Within revPBE+D3(BJ), stishovite (SiO₂) in P4₂/mnm is found to have a computed direct gap Eg,dir of 5.630 eV. As measured, it has an optical gap of 8.75 eV (single crystal, 290 K, optical absorption threshold).
zinc-blende BP (at 5 GPa) was studied in HSE06@PBE, where its computed direct gap Eg,dir equals 4.372 eV. In experiments on BP (F-43m), the smallest direct gap is 4.25 eV (film, photo- and electroreflectance).
Within HSE06@PBE, 2H-SnS2 in P-3m1 (at 3 GPa) is found to have a computed direct gap Eg,dir of 2.395 eV. In the lab, SnS2 (CdI2 type, P-3m1) at ambient pressure shows a smallest direct gap of 2.88 eV (single crystal, forbidden direct transitions, optical absorption).
hexagonal BaLiAs in P6₃/mmc was studied in HSE06@PBE, where its computed direct gap Eg,dir equals 1.516 eV.
cubic PtZrGe in F4̄3m (+2% biaxial strain in the (111) plane) was studied in GW (G₀W₀@PBE), where its computed direct gap Eg,dir equals 2.049 eV.
Within DFT (LDA), rock-salt BaSe in Fm-3m (at 1.5 GPa) is found to have a computed direct gap Eg,dir of 1.818 eV. Measurements on BaSe (NaCl type, Fm-3m) at ambient pressure find a smallest direct gap of 3.66 eV (single crystal, 2 K, direct gap at X point).
Within HSE03, cubic TiSiO₄ in F4̄3m is found to have a computed direct gap Eg,dir of 5.755 eV.
Within HSE06@PBE, cubic K₂S in Fm3̄m (at 6 GPa) is found to have a computed direct gap Eg,dir of 4.418 eV.
ZnTe in F-43m (+1% uniaxial strain along [111]) was studied in HSE06@PBE, where its computed direct gap Eg,dir equals 2.147 eV. In experiments on unstrained ZnTe (cubic, F-43m), the band gap is 2.25 eV (300 K).
trigonal AlSrSiH in P3m1 (-0.75% biaxial strain in the (0001) plane) was studied in PBE0@PBE, where its computed direct gap Eg,dir equals 2.424 eV.
Within DFT-PBEsol, rutile GeO2 in P42/mnm is found to have a computed direct gap Eg,dir of 1.574 eV. As measured, it has a band gap of 4.68 eV (rutile, 10 K, optical absorption).
Within B3LYP, B3 BeSe (+1.2% uniaxial strain along [110]) is found to have a computed direct gap Eg,dir of 5.971 eV. In experiments on unstrained BeSe (zincblende, F-43m), the smallest direct gap is 5.5 eV (direct gap at zone centre).
Within GLLB-SC, anatase TiO₂ is found to have a computed direct gap Eg,dir of 4.583 eV. When it is measured, the smallest direct gap is 3.5 eV (anatase).
Within PBE0@PBE, cubic BAs in F-43m (+1.2% biaxial strain in the (001) plane) is found to have a computed direct gap Eg,dir of 4.505 eV. In the lab, unstrained BAs (F-43m) shows a smallest direct gap of 4.12 eV (298 K, ellipsometry).
wurtzite CdSe in P63mc (-2% biaxial strain in the (0001) plane) was studied in HSE06@PBE, where its computed direct gap Eg,dir equals 1.406 eV. In the lab, unstrained CdSe (P63mc) shows a band gap of 1.74 eV (300 K).
zinc-blende InP in F-43m (at 6 GPa) was studied in r²SCANh, where its computed direct gap Eg,dir equals 2.062 eV. Experimentally, InP (F-43m) at ambient pressure has a band gap of 1.34 eV (298 K).